Simulation summary

crystal, symmetry, theory, result, observed
"europium(II,III) sulfide", I-43d, r2SCAN+rVV10, lattice constant a 8.529 Å, a = 8.534 Å (Th3P4 type)
C15 LuFe2, Fd-3m, rev-vdW-DF2, lattice constant a 7.064 Å, a = 7.222 Å (C15 Cu2Mg type)
RbAuI3, C2/m, GGA-PBE, lattice constant a 13.524 Å; lattice constant b 8.078 Å; lattice constant c 9.052 Å; cell angle β 115.66 degrees, "a = 13.447, b = 7.873, c = 8.767 Å (single crystal, 200 K, single-crystal X-ray diffraction, on the paper's own axes)"
WOCl4, I4, r²SCAN, lattice constant a 8.829 Å; lattice constant c 3.932 Å, "a = 8.48, c = 3.995 Å (crystal structure determination)"
BaIn2O4, P21/c, revTPSS, lattice constant a 10.446 Å; lattice constant b 5.861 Å; lattice constant c 14.485 Å; cell angle β 109.97 degrees, -
filled skutterudite CeFe4P12, -, AM05, lattice constant a 7.674 Å, "a = 7.792 Å (filled skutterudite, X-ray diffraction)"
anduoite (ruthenium diarsenide), -, HSEsol, lattice constant a 5.377 Å; lattice constant b 6.135 Å; lattice constant c 2.942 Å, "a = 5.428, b = 6.183, c = 2.969 Å (diffraction, on the paper's own axes)"
triclinic ruthenium tetraphosphide, -, r2SCAN-L, lattice constant a 4.752 Å; lattice constant b 7.191 Å; lattice constant c 7.573 Å; cell angle α 111.05 degrees; cell angle β 90.38 degrees; cell angle γ 100.52 degrees, "a = 4.713 Å (diffraction, on the paper's own axes)"